Calculated properties

Sc2O3 (space group Pbcn) was studied in DFT-r2SCAN, where its hole effective mass (harmonic mean over directions) equals 1.386 m₀.
Within SCAN, a sheet of SnCdSSe (-1.6% biaxial strain in its plane) is found to have a calculated direct gap Eg,dir of 0.607 eV.
Within RPBE, B2 MnZn (space group Pm-3m) (+1.6% biaxial strain in the (001) plane) is found to have a volume per atom of 14.5 Å^3/atom. As measured, unstrained MnZn (Pm-3m) has a volume of 14.47 Å³/atom (diffraction).
Within GLLB-SC, InGa5N6 (space group Cm) (uniaxial strain ∥ [001]: +1%) is found to have a hole effective mass (harmonic mean over directions) of 0.537 m₀.
Within DFT-PBEsol, TiNbN2 (space group C2/m) (biaxially strained by -1% in the (001) plane) is found to have a calculated band gap of 0.00 eV.
Within DFT-PBEsol, MnFeCo2 (space group Imm2) (biaxially strained by -1.2% in the (001) plane) is found to have a total magnetic moment per atom of 2.11 μB/atom.
Within DFT-PBEsol, MgSn2O5 (space group Cmcm) (+2% strain along the [010] axis, no transverse cell relaxation) is found to have an effective mass of electrons of 0.26 m₀.
Within DFT-r2SCAN, VWO5 (space group Pmn21) is found to have a volume per atom of 12.9 Å^3/atom.
Within PET-MAD-S 1.6 (machine-learned potential), La4AgHgCu2Sb8 (space group I-42m) (uniaxial strain ∥ [001]: -3%) is found to have a volume per atom of 25.8 Å^3/atom.
Within DFT-PBEsol, wurtzite ZnS (space group P63mc) (biaxially strained by -1.6% in the (0001) plane) is found to have a static dielectric constant of 8.6. In the lab, unstrained ZnS (phase not stated) shows a static permittivity of 8.3 (bulk value).
Within AM05+U, half-Heusler DyPtBi (biaxially strained by -0.5% in the (001) plane) (remark: doubtful: the cells may be in different spin or electronic states, so their differences needn't come from the stated change) is found to have a D(E) averaged from about 0.2 eV below to about 0.2 eV above EF of 1.716 states/eV per atom, a Fermi-surface average of vF of 1.130 10⁵ m/s, a DOS spin polarization near EF of -82.10 % and a largest atomic spin magnetic moment of 4.577 μ_B.
ZnCdO2 (space group P4/mmm) was studied in MACE-MPA-0 (machine-learned potential) (remark: without LO-TO splitting), where its highest optical phonon frequency at Γ equals 452 cm-1.
Within r2SCAN+D3(BJ), ordered KCl0.5Br0.5 (space group R-3m) (+1% biaxial strain in (0001), no Poisson relaxation) is found to have an effective mass of electrons of 0.41 m₀.
BaFe2P2O8 (space group P-1) was studied in DFT-r2SCAN, where its total magnetic moment per atom equals 0.00 μB/atom.
hexagonal close-packed La was studied in DFT-PBEsol, where its Fermi-surface average of vF equals 3.587 10⁵ m/s.
Within HSE06@PBE, GaAlBAs3 (space group C2221) is found to have a calculated direct gap Eg,dir of 1.806 eV.